Computed values

Formula & Symmetry & System & Functional & Remark & Result & measured \\
\hline
Cs$_{2}$SnGeBr$_{6}$ & Pm & - & HSE06 & - & computed band gap 1.01 eV & Cs2SnGeBr6 (alloy, Pm-3m): band gap = 1.9 eV (diffuse reflectance) \\
YMnIr & Imma & - & r2SCAN & - & crystal density 10.36 g/cm³; formation energy with respect to competing phases -14 meV atom⁻¹; E$_{coh}$ per atom 5.50 eV atom⁻¹; DOS at the Fermi level 0.63 per eV per atom & - \\
Pt$_{2}$ZrIn & Fm$\bar{3}$m & - & PBE & - & net spin moment 0.00 μ_B/atom & - \\
potassium perchlorate (KClO$_{4}$) & P4$_{1}$2$_{1}$2 & - & r2SCAN & - & crystal density 2.61 g/cm³; formation energy with respect to competing phases 41 meV atom⁻¹; E$_{coh}$ per atom 2.98 eV atom⁻¹ & KClO4 (orthorhombic, Pnma): density = 2.524 g/cm³ (284 K, printed as specific gravity) \\
Sr2NiN2 & I4/mmm & - & r2SCAN & - & mean atomic volume 18.1 Å³ per atom & - \\
potassium triborate (KB$_{3}$O$_{5}$) & Cc & - & r2SCAN & - & clamped-ion permittivity ε$_{∞}$ computed with the r2SCAN functional 2.14 & - \\
LiLaTiO$_{4}$ & I$\bar{4}$ & - & r2SCAN & - & crystal density 4.60 g/cm³; formation energy with respect to competing phases 116 meV atom⁻¹; E$_{coh}$ per atom 6.30 eV atom⁻¹ & - \\
LiMnVO$_{4}$ & I2$_{1}$2$_{1}$2$_{1}$ & - & r²SCAN+U & - & mean atomic volume 12.4 Å³ per atom & LiMnVO4 (Cmcm): volume = 11.45 Å³/atom (297 K, diffraction) \\
tetraphosphorus tetrasulfide (P$_{4}$S$_{4}$) & R3m & - & r²SCAN+D4 & - & crystal density 1.97 g/cm³; formation energy with respect to competing phases 63 meV atom⁻¹ & P4S4 (phase not stated): density = 2.22 g/cm³ (298 K) \\
LiRhPdAs & P4/nmm & - & r2SCAN & - & mean atomic volume 13.6 Å³ per atom & - \\
barium zirconium sulfide (BaZrS$_{3}$) & Cmc2$_{1}$ & - & r²SCAN+rVV10 & - & mean atomic volume 25.3 Å³ per atom & - \\
SrMnO2 & P3121 & - & r²SCAN+U & - & formation energy per atom -2.47 eV atom⁻¹ & - \\
Bi$_{4}$O$_{5}$Se & C2/c & - & HSE06 & - & computed band gap 1.32 eV & - \\
Sc2Ni3Si & P63/mmc & - & r2SCAN & - & computed band gap 0.00 eV & - \\
RbAu$_{2}$ & Fd$\bar{3}$m & - & PBE & - & net spin moment 0.00 μ_B/atom & - \\
ThCs₂I₃Cl₃ & P2₁ & - & r2SCAN & - & mean atomic volume 45.1 Å³ per atom & - \\
Rh2CoGe & I4/mmm & double counting: fixed, kelvin: 600 & PBEsol+DMFT at 600 K with a fixed double counting & - & relative DMFT spectral weight of the magnetic ions at the poorer gap edge (taken as 0 for no gap or a gap set by a wide band) 0.0 %; average long-lived magnetic moment of the Co atoms from DMFT 1.9 μ_B & - \\
Gd$_{5}$Si$_{2}$Sb$_{2}$ & Cmce & - & PBE & - & formation energy per atom -0.94 eV atom⁻¹ & - \\
lithium thioantimonate (Li$_{3}$SbS$_{4}$) & P$\bar{4}$2m & - & r2SCAN & - & net spin moment 0.00 μ_B/atom & - \\
Ac$_{2}$NiCoO$_{6}$ & Fm$\bar{3}$m & - & r2SCAN & - & crystal density 9.36 g/cm³; E$_{coh}$ per atom 5.87 eV atom⁻¹ & - \\
ErZnF5 & Immm & - & r2SCAN & 4f moments left out & net spin moment 0.00 μ_B/atom & - \\
lutetium oxyhydroxide (LuO(OH)) & P2$_{1}$/m & - & HSE06 & - & computed band gap 5.56 eV & - \\
Ra$_{2}$VNF$_{6}$ & Cmmm & - & r²SCAN+U & - & formation energy per atom -3.28 eV atom⁻¹ & - \\
CsP$_{3}$O$_{8}$ & P1 & - & DD-r²SCANH with spin-orbit coupling & - & DD-r²SCANH E$_{g}$(min. direct) − E$_{g}$(fundamental) 0.07 eV & - \\